Crystal  Space group  System  Functional  Remark  Result  experimental value
ordered Ga0.5Al0.5As0.5Sb0.5  P3m1, #156  Sn-for-Al substitution, 1 in 9  PW91  -  calculated energy gap between occupied and unoccupied states 0.000 eV  -
GdCuAs2  P4/nmm, #129  -  GGA-PBE  -  N(E) within ~0.2 eV of EF 0.266 states/eV per atom; max. atomic spin moment ms 6.923 μ_B  -
Mg4ZnCdO6  Cm, #8  -  GGA-PBEsol  -  atomic volume 12.5 Å^3/atom  -
WZ AlAs(10-10)  -  7.0 Å film  revPBE  -  E_vac − E_CBM 3.49 eV  AlAs (F-43m): electron affinity 3.5 eV (300 K)
YCoGa5  P4/mmm, #123  neutral Y-site vacancy, 28-atom cell  GGA-PBE  -  N(E) within ~0.4 eV of EF 0.396 states/eV per atom  -
ordered Hf0.5Ti0.5C  R-3m, #166  neutral N interstitial defect, 28-atom cell, from the pure elements  optB88-vdW  doubtful: it includes the strain energy of another functional's geometry  E_form 2.94 eV  -
SrPbTi2O6  Pmm2, #25  -  GGA-PBE  -  unit cell dimension a 3.815 Å; cell parameter along the b axis 7.671 Å; c-axis lattice parameter 4.748 Å  -
B1 ZnO  -  Li-for-Zn substitution, 1 in 16  GGA-PBEsol  -  unit cell dimension a 4.257 Å; average nearest-neighbor distance at the 6-coordinate dopant site 2.168 Å; lattice volume change on a per-atom basis -1.181 %  -
Rh  Fm-3m  (110) surface, 6.7 Å film  GGA-PBE  -  workfunction 4.54 eV  work function 4.8 eV ((110) face)
ordered Ga0.6Al0.4P(11-20)  R3m, #160  3.9 Å film  GGA-PBE  -  ionization energy 5.78 eV  -
Ti2HfCN2(010)  Imm2, #44  8.7 Å film  GGA-PBE  -  N(E) within ~0.2 eV of EF 0.285 states/eV per atom  -
K2Se3(110)  Cmc21, #36  12.0 Å film  WC  -  calculated band gap 0.88 eV  -